Calculated properties

With GGA-PBEsol, we obtain for delafossite silver aluminate in R$\bar{3}$m, No. 166 a V/N of 11 Å^3/atom. As measured, AgAlO2 (P63/mmc) has a volume of 11.09 Å³/atom (diffraction).

With GGA-PBE, we obtain for MoW$_{2}$Nb in Pmmm, No. 47 (biaxial ε$_{∥}$ = -1%, (001) plane) a V/N of 16 Å^3/atom.

With MS2, we obtain for LiNiAl2 in Fm-3m (at 4 GPa) a V/N of 12 Å^3/atom.

With SevenNet-l3i5 (machine-learned potential), we obtain for FeScBi$_{2}$O$_{6}$ in R3, No. 146 a V/N of 13 Å^3/atom.

With MEAM (force field), we obtain for CuCo in Imma, No. 74 a V/N of 12 Å^3/atom.

Calculations on Hf2Ti3N5 in C2/m with GGA-PBE yield a V/N of 11 Å^3/atom.

Calculations on AlB$_{3}$N$_{4}$ in Pmm2, No. 25 with rev-vdW-DF2 yield a V/N of 10 Å^3/atom.

Calculations on Sn2CSi in P-4m2 with r²SCAN yield a V/N of 21 Å^3/atom.

Calculations on CuLi$_{2}$Cl$_{3}$ in P$\bar{3}$m1, No. 164 with GGA-PBEsol yield a V/N of 16 Å^3/atom.

Calculations on ordered Ga$_{0.75}$In$_{0.25}$As$_{0.75}$Sb$_{0.25}$ in Cm, No. 8 with GFN1-xTB (tight binding) yield a V/N of 25 Å^3/atom.

With r²SCAN, we obtain for Al4HfTiO10 in Amm2 (+2.4% biaxial strain in the (001) plane) a V/N of 11 Å^3/atom.

With r²SCAN, we obtain for Ca2SnO4 in Pbam a V/N of 13 Å^3/atom. Measurements on it find a volume of 13.02 Å³/atom (diffraction).